Calculated properties

formula & symmetry & case & functional & remark & result & observed \\
\hline
MgZr$_{2}$C & No. 194 & - & r2SCAN meta-GGA & - & density 4.75 g/cm³; cohesive energy 5.71 eV per atom; DOS at E$_{F}$ 0.718 per eV per atom & - \\
Cs$_{3}$H$_{2}$(SH) & No. 25 & - & r2SCAN+rVV10 & - & calculated band gap 3.09 eV & - \\
CdInBr3 & Pnma & - & r2SCAN+rVV10 & - & calculated Kane energy at the minimum direct band gap 0.34 eV & - \\
KCa(CO$_{3}$)F & No. 187 & - & DD-r2SCANH & - & calculated band gap 8.84 eV & - \\
Mg$_{2}$IrH$_{2}$ & No. 63 & - & DFT (PBEsol) & - & E$_{f}$ -0.40 eV per atom & - \\
CaHg2 & P6/mmm & - & r2SCAN meta-GGA & - & root-mean-square Fermi speed ⟨v_F²⟩^(1/2) 7.63 10⁵ m/s; ratio of the second-smallest to the smallest plasma frequency 1.0 & - \\
K$_{3}$NaMgCl$_{6}$ & No. 167 & temperature: 300 & r2SCAN meta-GGA & - & lattice thermal conductivity along the most conductive direction at 300 K (BTE, r2SCAN) 0.88 W/m·K; mean κ$_{lat}$ at 300 K with no phonon–isotope scattering (r2SCAN phonon BTE) 0.76 W/m·K; proportion of heat-carrying phonon scattering due to four-phonon interactions in an r2SCAN BTE calculation at 300 K 13 %; r2SCAN BTE mean free path Λ$_{50}$ at 50% thermal conductivity accumulation at 300 K 9.5 nm & - \\
Na$_{2}$BaTi$_{2}$N$_{4}$ & No. 142 & - & r2SCAN with independent particles and HSE06's gap, where absorption reaches 1 per μm & by direct transitions alone, 0.21 eV above the indirect gap & photon energy at which the absorption coefficient reaches 1 μm⁻¹ 3.01 eV & - \\
NaAuTe & No. 51 & - & r2SCAN+rVV10 & - & net magnetization 0.00 μB/atom & - \\
YP$_{12}$I$_{3}$ & No. 2 & - & r2SCAN+rVV10 & - & volume per atom 26.7 Å³/atom & - \\
K$_{4}$OBr$_{2}$ & No. 12 & - & vdW-DF-cx & - & volume per atom 28.9 Å³/atom & K4OBr2 (I4/mmm): volume = 31.25 Å³/atom (diffraction) \\
BaV3O6(AsO3)(TeO3) & P63 & - & DFT (PBEsol) & - & net magnetization 0.00 μB/atom & - \\